| crystal | symmetry | system | functional | remark | result | measured |
|---|---|---|---|---|---|---|
| W5Mo | P4/mmm | - | PBEsol | without LO-TO splitting | top zone-centre optical mode 242 cm⁻¹ | - |
| BiLu<sub>2</sub>SbO<sub>6</sub> | R3 | biaxially strained by +1% in the (0001) plane | HSE06+BSE | - | BSE refractive index at 589 nm 2.357 | - |
| Zn<sub>2</sub>Rh<sub>3</sub>Sb | P-3m1 | uniaxial strain ∥ [11-20]: +2% | r2SCAN | - | unit-cell edge length a 4.337 Å; c-axis lattice parameter 5.306 Å; mass density 10.63 g cm⁻³; mean nearest-neighbour (NN) spacing 2.584 Å; shortest Sb–neighbor distance in the first coordination shell 2.635 Å; longest center-to-vertex distance in the Sb coordination polyhedron 2.668 Å | - |
| CsBrF<sub>2</sub> | R-3m | - | revTPSS | - | calculated E<sub>g</sub>^dir 3.701 eV | - |
| IrTi | Pmma | - | HSE06 | - | ΔH<sub>f</sub> -1.0 eV/atom | - |
| CrPb<sub>2</sub>O<sub>4</sub> | I4/mmm | - | SevenNet-l3i5 (machine-learned potential) | - | lowest q = 0 optical phonon frequency ν<sub>opt</sub> (minus sign if imaginary) -102.3 cm⁻¹ | - |
| HfSn3SSe7 | P3m1 | +2.4% biaxial strain in the (0001) plane, other dimensions held | r²SCAN+D3(BJ) | - | lowest q = 0 optical phonon frequency ν<sub>opt</sub> (minus sign if imaginary) 13.15 cm⁻¹ | - |
| ZnHgBe2Te4 | #25 | - | PBEsol | - | lowest q = 0 optical phonon frequency ν<sub>opt</sub> (minus sign if imaginary) 33.33 cm⁻¹; ⟨ε<sub>∞</sub>⟩ 9.444; n<sub>∞</sub> (orientational average) 3.073 | - |
| 1T-NbS2 | P-3m1 | - | rev-vdW-DF2 | - | DOS within ~0.4 eV of E<sub>F</sub> 0.536 states/eV per atom | - |
| InYSe<sub>2</sub> | R-3m | - | r2SCAN | - | ΔH<sub>f</sub> -1.5 eV/atom | - |
| HfNb2O7 | Pa-3 | - | r2SCAN | - | calculated bandgap energy 4.3 eV | - |
| Al2NP | P3m1 | at 5 GPa | PBEsol | - | lowest q = 0 optical phonon frequency ν<sub>opt</sub> (minus sign if imaginary) 141.4 cm⁻¹ | - |
| Cu2GaAlTe4 | I-42m | - | r²SCAN+D3(BJ)-ATM | - | calculated bandgap energy 0.5 eV | Cu2GaAlTe4 (alloy, I-42d): band gap = 1.45 eV (nanostructure) |
| PdCaP | P6<sub>3</sub>/mmc | - | HSE06 | - | ΔH<sub>f</sub> -1.1 eV/atom | - |
| Sc<sub>2</sub>SbP | P6<sub>3</sub>/mmc | - | r2SCAN | - | ρ(300 K) 26 μΩ cm | - |
| Cd3S2Se | Immm | - | r2SCAN | - | mass density 6.259 g cm⁻³; mean nearest-neighbour (NN) spacing 2.728 Å; unit-cell edge length a 3.913 Å; b 5.545 Å; c-axis lattice parameter 11.75 Å; mean distance between the cadmium site and the 6 closest atoms 2.770 Å | - |
| Pt<sub>3</sub>Mo | I4/mmm | - | LDA | - | calculated bandgap energy 0.0 eV | - |
| eta-Ti<sub>3</sub>N<sub>2</sub> | - | at 4.5 GPa | rMS-RPBEl | - | DOS within ~0.2 eV of E<sub>F</sub> 0.388 states/eV per atom | - |
| Zn<sub>2</sub>Sc<sub>3</sub>Ge | P-3m1 | - | PBEsol | - | DOS within ~0.2 eV of E<sub>F</sub> 0.588 states/eV per atom; Voigt–Reuss–Hill shear modulus 45.33 GPa; E<sub>Hill</sub> 115.9 GPa; single-crystal elastic constant C11 171.8 GPa; single-crystal elastic constant C12 58.72 GPa; single-crystal elastic constant C13 36.58 GPa | - |
| Bi<sub>4</sub>P<sub>2</sub>Se<sub>3</sub> | P-3m1 | - | LDA | - | atomic volume 26 Å³/atom | - |
| VZrTa<sub>4</sub>N<sub>6</sub> | P-6 | - | MACE-MPA-0 (machine-learned potential) | - | lowest q = 0 optical phonon frequency ν<sub>opt</sub> (minus sign if imaginary) 60.86 cm⁻¹ | - |
| Ga<sub>4</sub>Ba<sub>2</sub>SeS<sub>3</sub>Te<sub>4</sub> | Pm | - | r2SCAN | - | static ε<sub>r</sub> 11 | - |
| Sr2Au2AsPO8 | Amm2 | - | M11-L | - | hole effective mass m<sub>h</sub>* harmonically averaged over directions 1.595 m₀ | - |
| HgCdS<sub>2</sub> | R3m | - | vdW-DF-C09 | - | atomic volume 25 Å³/atom | - |
| Al<sub>5</sub>P<sub>2</sub>As<sub>3</sub> | I-4m2 | - | r2SCAN | without LO-TO splitting | top zone-centre optical mode 451 cm⁻¹ | - |
| Al<sub>3</sub>InP<sub>3</sub>As | Pmm2 | at 4.5 GPa | r2SCAN | - | unit-cell edge length a 3.916 Å; b 3.916 Å; c-axis lattice parameter 11.08 Å; mass density 3.554 g cm⁻³; mean nearest-neighbour (NN) spacing 2.372 Å; shortest P–neighbor distance in the first coordination shell 2.341 Å | - |
| GaPt<sub>2</sub>Mn | P4/mmm | - | PBEsol+SOC | not the ground state | magnetic moment per atom 1.0 Bohr magnetons per atom | - |
| V<sub>4</sub>TiZr | F-43m | - | r2SCAN | - | DOS within ~0.2 eV of E<sub>F</sub> 2.159 states/eV per atom; isotropically averaged Drude plasma energy 3.870 eV; ρ<sub>0λ</sub> averaged over transport directions 7.079 10⁻¹⁶ Ω m² | - |
| cassiterite (tin(IV) oxide) | - | uniaxial ε_[001] = +3.6%, ε<sub>⊥</sub> = 0 | r²SCANh | - | calculated bandgap energy 2.1 eV | unstrained SnO2 (rutile, P42/mnm): band gap = 3.7 eV |
| Ni<sub>2</sub>La<sub>2</sub>GeSi | P-6m2 | - | r2SCAN | - | single-crystal elastic constant C33 132.6 GPa; single-crystal elastic constant C44 32.44 GPa; isotropic Poisson ratio (VRH) 0.354; longitudinal wave velocity of the polycrystalline aggregate 4.521 km/s; transverse wave speed c<sub>T</sub> in a polycrystalline solid 2.151 km/s; Debye temperature from elastic constants 261.4 K | - |
| RhNiCuAl3 | P4mm | - | MACE-MPA-0 (machine-learned potential) | - | atomic volume 13 Å³/atom | - |
| Bi<sub>4</sub>O<sub>7</sub> | P-1 | biaxially strained by -3% in the (100) plane | SevenNet-l3i5 (machine-learned potential) | - | atomic volume 15 Å³/atom | unstrained Bi4O7 (P-1): volume = 15.47 Å³/atom (diffraction) |